Computed values

Ba3Se2Te in P-3m1, no. 164; r2SCAN meta-GGA; lattice parameter along the a axis: 4.791 Å; length of lattice vector c: 11.77 Å; calculated density: 4.951 g/cm^3; mean nearest-neighbour distance: 3.369 Å
Sc4C2SbTe in P-6m2, no. 187; DFT (PBEsol); lattice parameter along the a axis: 3.441 Å; length of lattice vector c: 13.68 Å; calculated density: 5.363 g/cm^3; mean nearest-neighbour distance: 2.481 Å
CsHS (cesium bisulfide) in R3m, no. 160; HSE06 hybrid DFT; lattice parameter along the a axis: 5.499 Å; length of lattice vector c: 11.01 Å; calculated density: 2.867 g/cm^3; mean nearest-neighbour distance: 1.966 Å
SrNiO3 in P63mc; HSE06 hybrid DFT; lattice parameter along the a axis: 5.399 Å; length of lattice vector c: 4.775 Å; calculated density: 5.352 g/cm^3; mean nearest-neighbour distance: 1.997 Å
CaTiF6 in Fm-3m; r2SCAN meta-GGA; lattice parameter along the a axis: 8.241 Å; calculated density: 2.396 g/cm^3; mean nearest-neighbour distance: 1.918 Å; smallest first-neighbour distance of fluorine: 1.870 Å; distance from fluorine to the furthest atom in its first coordination sphere: 1.870 Å
intermetallic Ba2GaAl in R3m, no. 160; DFT (PBEsol); lattice parameter along the a axis: 4.436 Å; length of lattice vector c: 27.05 Å; calculated density: 4.014 g/cm^3; mean nearest-neighbour distance: 3.030 Å
In4NP2As in R3m, no. 160, at 6 GPa; r2SCAN meta-GGA; lattice parameter along the a axis: 3.949 Å; length of lattice vector c: 39.25 Å; calculated density: 5.735 g/cm^3; mean nearest-neighbour distance: 2.375 Å; smallest first-neighbour distance of indium: 2.144 Å; distance from indium to the furthest atom in its first coordination sphere: 2.572 Å
Sc2SiGeSe6 in R3, no. 146; r2SCAN+D3(BJ); lattice parameter along the a axis: 6.525 Å; length of lattice vector c: 19.92 Å; calculated density: 4.508 g/cm^3; mean nearest-neighbour distance: 2.395 Å
ZrNBr in R-3m; r2SCAN+D3(BJ); lattice parameter along the a axis: 3.640 Å; length of lattice vector c: 29.33 Å; calculated density: 5.482 g/cm^3; mean nearest-neighbour distance: 2.392 Å; vs lab value: a = 3.64, c = 29.27 Å (single crystal, single-crystal X-ray diffraction)
ScInO2ClBr in Pmm2, no. 25; r2SCAN+D3(BJ); lattice parameter along the a axis: 3.555 Å; cell length b: 3.999 Å; length of lattice vector c: 8.386 Å; calculated density: 4.278 g/cm^3; mean nearest-neighbour distance: 2.262 Å; average distance from Sc to its 4 nearest neighbors: 2.123 Å
indium gallium phosphide (InGa2P3) in Cmc21, no. 36; r2SCAN meta-GGA; lattice parameter along the a axis: 3.939 Å; cell length b: 20.56 Å; length of lattice vector c: 6.508 Å; calculated density: 4.375 g/cm^3; mean nearest-neighbour distance: 2.389 Å; average distance from P to its 4 nearest neighbors: 2.428 Å
intermetallic Au4Al in I4/m, no. 87; DFT (PBEsol); lattice parameter along the a axis: 7.272 Å; length of lattice vector c: 3.125 Å; calculated density: 16.37 g/cm^3; mean nearest-neighbour distance: 2.633 Å; average distance from Au to its 12 nearest neighbors: 2.907 Å; vs lab value: Au4Al (cubic, P4132): density 16.2 g/cm³
calcium aluminum telluride (CaAl2Te4) in I422, no. 97; r2SCAN meta-GGA; lattice parameter along the a axis: 8.190 Å; length of lattice vector c: 6.702 Å; calculated density: 4.465 g/cm^3; mean nearest-neighbour distance: 2.749 Å
lanthanum cobalt nickel arsenide (LaCoNiAs2) in I-4m2, no. 119, -3% uniaxial deformation along [001]; DFT (PBEsol); lattice parameter along the a axis: 4.102 Å; length of lattice vector c: 9.796 Å; calculated density: 8.188 g/cm^3; mean nearest-neighbour distance: 2.505 Å; smallest first-neighbour distance of lanthanum: 3.194 Å; distance from lanthanum to the furthest atom in its first coordination sphere: 3.194 Å
NaAl2S3I in Cm, no. 8, biaxial ε_∥ = -1.5%, (001) plane; r2SCAN meta-GGA; lattice parameter along the a axis: 12.30 Å; cell length b: 3.697 Å; length of lattice vector c: 8.050 Å; calculated density: 2.734 g/cm^3; mean nearest-neighbour distance: 2.355 Å; smallest first-neighbour distance of sodium: 2.737 Å
lead cadmium sulfide (Pb5CdS6) in P-3m1, no. 164; HSE06 hybrid DFT; lattice parameter along the a axis: 4.159 Å; length of lattice vector c: 20.38 Å; calculated density: 7.295 g/cm^3; mean nearest-neighbour distance: 2.926 Å
B1 magnesium selenide; r2SCAN meta-GGA; lattice parameter along the a axis: 5.472 Å; calculated density: 4.186 g/cm^3; mean nearest-neighbour distance: 2.736 Å; average distance from Mg to its 6 nearest neighbors: 2.736 Å; vs lab value: a = 5.462 Å (rock salt), density 4.2 g/cm³ (rock salt)
MoIr3 in P63/mmc; r2SCAN meta-GGA; lattice parameter along the a axis: 5.503 Å; length of lattice vector c: 4.387 Å; calculated density: 19.42 g/cm^3; mean nearest-neighbour distance: 2.707 Å; vs lab value: a = 5.487, c = 4.385 Å (polycrystal, X-ray powder diffraction)
BaSrCuO2Se in I4/mmm, no. 139; r2SCAN meta-GGA; lattice parameter along the a axis: 5.614 Å; length of lattice vector c: 14.48 Å; calculated density: 5.812 g/cm^3; mean nearest-neighbour distance: 2.432 Å; smallest first-neighbour distance of barium: 2.712 Å; distance from barium to the furthest atom in its first coordination sphere: 2.712 Å
indium aluminum nitride (InAlN2) in R3m, no. 160, biaxial ε_∥ = -0.8%, (10-10) plane; r2SCAN meta-GGA; lattice parameter along the a axis: 3.311 Å; length of lattice vector c: 16.29 Å; calculated density: 5.509 g/cm^3; mean nearest-neighbour distance: 1.941 Å; smallest first-neighbour distance of nitrogen: 1.845 Å; distance from nitrogen to the furthest atom in its first coordination sphere: 2.169 Å
Sn3Si6C in Imm2, at 4 GPa; r2SCAN meta-GGA; lattice parameter along the a axis: 3.845 Å; cell length b: 3.874 Å; length of lattice vector c: 27.97 Å; calculated density: 4.277 g/cm^3; mean nearest-neighbour distance: 2.309 Å; smallest first-neighbour distance of tin: 2.268 Å
L12 NiPt3 in Pm-3m; r2SCAN meta-GGA; lattice parameter along the a axis: 3.852 Å; calculated density: 18.70 g/cm^3; mean nearest-neighbour distance: 2.724 Å
CaSnO2S in P4mm, no. 99; r2SCAN meta-GGA; lattice parameter along the a axis: 3.849 Å; length of lattice vector c: 5.794 Å; calculated density: 4.311 g/cm^3; mean nearest-neighbour distance: 2.187 Å
Mg2Zn3Se4Te in Imm2, no. 44; r2SCAN meta-GGA; lattice parameter along the a axis: 4.139 Å; cell length b: 4.158 Å; length of lattice vector c: 29.44 Å; calculated density: 4.511 g/cm^3; mean nearest-neighbour distance: 2.519 Å
BaCaAg4S4 in C2/m; HSE06 hybrid DFT; lattice parameter along the a axis: 15.91 Å; cell length b: 4.316 Å; length of lattice vector c: 7.476 Å; calculated density: 5.399 g/cm^3; mean nearest-neighbour distance: 2.703 Å; β (conventional cell): 118.0 deg
intermetallic Zr2Ni2Sn in Cmmm, no. 65, biaxial ε_∥ = +0.75%, (010) plane; r2SCAN meta-GGA; lattice parameter along the a axis: 4.052 Å; cell length b: 13.07 Å; length of lattice vector c: 3.346 Å; calculated density: 7.841 g/cm^3; mean nearest-neighbour distance: 2.572 Å; smallest first-neighbour distance of nickel: 2.455 Å
Si2GeSn in R3m, no. 160; r2SCAN meta-GGA; lattice parameter along the a axis: 4.073 Å; length of lattice vector c: 20.14 Å; calculated density: 4.261 g/cm^3; mean nearest-neighbour distance: 2.449 Å; smallest first-neighbour distance of tin: 2.562 Å; distance from tin to the furthest atom in its first coordination sphere: 2.602 Å
magnesium zinc oxide (MgZn2O3) in Pmm2, no. 25; r2SCAN meta-GGA; lattice parameter along the a axis: 3.232 Å; cell length b: 9.681 Å; length of lattice vector c: 4.526 Å; calculated density: 4.763 g/cm^3; mean nearest-neighbour distance: 1.967 Å
perovskite potassium zinc trifluoride, at 15 GPa; HSE06 hybrid DFT; lattice parameter along the a axis: 3.893 Å; calculated density: 4.544 g/cm^3; mean nearest-neighbour distance: 2.108 Å; smallest first-neighbour distance of potassium: 2.753 Å; distance from potassium to the furthest atom in its first coordination sphere: 2.753 Å; dilatation ΔV/V: -13.07 %; vs lab value: KZnF3 (cubic perovskite, Pm-3m) at ambient pressure: a = 4.055 Å (X-ray diffraction), density 4.024 g/cm³ (295 K, X-ray density)
NiGa2S4 (nickel thiogallate) in C2/m, no. 12, -1.5% uniaxial deformation along [010]; rVV10; lattice parameter along the a axis: 6.387 Å; cell length b: 3.616 Å; length of lattice vector c: 12.10 Å; calculated density: 3.879 g/cm^3; mean nearest-neighbour distance: 2.303 Å; smallest first-neighbour distance of sulfur: 2.247 Å
Ca2Co2CSi in C2/m, no. 12; r2SCAN meta-GGA; lattice parameter along the a axis: 7.081 Å; cell length b: 8.876 Å; length of lattice vector c: 3.828 Å; calculated density: 3.907 g/cm^3; mean nearest-neighbour distance: 2.101 Å; average distance from C to its 2 nearest neighbors: 1.745 Å
Sc2ZrO in Cmmm; r2SCAN meta-GGA; lattice parameter along the a axis: 4.845 Å; cell length b: 9.110 Å; length of lattice vector c: 3.190 Å; calculated density: 4.649 g/cm^3; mean nearest-neighbour distance: 2.230 Å